{"compound": "B2 AuZn", "system": "under 20 GPa", "method": "DFT-PBEsol", "room-temperature resistivity [μΩ cm]": 4.9, "experimental value": "AuZn (Pm-3m) at ambient pressure: resistivity = 7.9 μΩ cm (298 K)"}
{"compound": "B1 HfC", "system": "+1% (001) biaxial strain", "method": "DFT-r2SCAN", "room-temperature resistivity [μΩ cm]": 14.2, "experimental value": "unstrained HfC (cubic, Fm-3m): resistivity = 40 μΩ cm (293 K)"}
{"compound": "hexagonal close-packed Lu", "method": "DFT-r2SCAN", "room-temperature resistivity [μΩ cm]": 51.2, "experimental value": "resistivity = 58.2 μΩ cm (hexagonal, 290 to 300 K)"}
{"compound": "Al", "space_group": "Fm-3m", "system": "+1% uniaxial strain along [110], other dimensions held", "method": "DFT-r2SCAN", "room-temperature resistivity [μΩ cm]": 2.2, "experimental value": "unstrained Al (Fm-3m): resistivity = 2.8 μΩ cm (bulk value)"}
{"compound": "tetragonal NbAgCuAl", "space_group": "P4mm, No. 99", "method": "DFT-PBEsol", "room-temperature resistivity [μΩ cm]": 10.4}
{"compound": "hexagonal TaWMoP₃", "space_group": "P6̄, No. 174", "method": "DFT-PBEsol", "room-temperature resistivity [μΩ cm]": 18.1}
{"compound": "hexagonal MgB₂", "system": "-0.8% (112̄0) biaxial strain", "method": "DFT-PBEsol", "room-temperature resistivity [μΩ cm]": 5.4, "experimental value": "unstrained MgB2 (P6/mmm): resistivity = 9.6 μΩ cm (polycrystal, 300 K)"}
{"compound": "Ti2Li", "space_group": "I4/mmm", "method": "DFT-PBEsol", "room-temperature resistivity [μΩ cm]": 26.6}
{"compound": "B2 MgAg", "space_group": "Pm-3m", "system": "+3% biaxial strain in the (001) plane", "method": "DFT-PBEsol", "remark": "doubtful: the k-mesh, or the interpolation on it, may be too coarse", "room-temperature resistivity [μΩ cm]": 4.2, "experimental value": "unstrained MgAg (Pm-3m): resistivity = 4.873 μΩ cm"}
{"compound": "hexagonal VB₂", "method": "DFT-PBEsol", "room-temperature resistivity [μΩ cm]": 7.6, "experimental value": "resistivity = 13 μΩ cm"}
{"compound": "tetragonal TaNbN", "space_group": "P4/nmm, No. 129", "method": "DFT-PBEsol", "room-temperature resistivity [μΩ cm]": 25.9}
{"compound": "hexagonal Ru₃Ir", "space_group": "P6̄m2, No. 187", "method": "DFT-PBEsol", "room-temperature resistivity [μΩ cm]": 7.4}
{"compound": "AlB2-type ZrB₂", "system": "-1.6% (112̄0) biaxial strain", "method": "DFT-PBEsol", "room-temperature resistivity [μΩ cm]": 4.4, "experimental value": "unstrained ZrB2 (AlB2 type, P6/mmm): resistivity = 9.2 μΩ cm (293 K)"}
{"compound": "trigonal ZrTi₂N₃", "space_group": "P3̄m1, No. 164", "method": "DFT-r2SCAN", "room-temperature resistivity [μΩ cm]": 20.2}
{"compound": "rutile-type IrO₂", "system": "(001) biaxial strain, ε_∥ = +2.4%, ε_⊥ = 0", "method": "DFT-PBEsol", "room-temperature resistivity [μΩ cm]": 9.7, "experimental value": "unstrained IrO2 (rutile, P42/mnm): resistivity = 49 μΩ cm (300 K)"}
{"compound": "tetragonal MgPd₃", "space_group": "I4/mmm, No. 139", "method": "DFT-PBEsol", "room-temperature resistivity [μΩ cm]": 12.7}
{"compound": "B2 CoAl", "space_group": "Pm3̄m, No. 221", "system": "+2% axial strain in the [001] direction", "method": "DFT-PBEsol", "room-temperature resistivity [μΩ cm]": 4.5, "experimental value": "unstrained CoAl (Pm-3m): resistivity = 16.6 μΩ cm"}
{"compound": "D019 Ni₃Zr", "space_group": "P6₃/mmc, No. 194", "method": "DFT-PBEsol", "room-temperature resistivity [μΩ cm]": 20.9}
{"compound": "tetragonal Ti₂WAl₅", "space_group": "P4/mmm, No. 123", "method": "DFT-PBEsol", "room-temperature resistivity [μΩ cm]": 33.2}
{"compound": "tetragonal TaMo₂", "space_group": "I4/mmm, No. 139", "method": "DFT-r2SCAN", "room-temperature resistivity [μΩ cm]": 4.1}
{"compound": "CaF2-type CoSi₂", "system": "under 2 GPa", "method": "DFT-PBEsol", "room-temperature resistivity [μΩ cm]": 8.8, "experimental value": "CoSi2 (fluorite, Fm-3m) at ambient pressure: resistivity = 15 μΩ cm (298 K, approximate)"}
{"compound": "tetragonal IrRhAl₂", "space_group": "P4/mmm, No. 123", "method": "DFT-r2SCAN", "room-temperature resistivity [μΩ cm]": 5.5}
{"compound": "NaCl-type YS", "system": "+2% axial strain in the [110] direction", "method": "DFT-r2SCAN", "room-temperature resistivity [μΩ cm]": 26.6}
{"compound": "cubic AuIn₂", "space_group": "Fm3̄m, No. 225", "method": "DFT-r2SCAN", "room-temperature resistivity [μΩ cm]": 7.9, "experimental value": "resistivity = 8 μΩ cm (295 K, quoted from Jan et al.)"}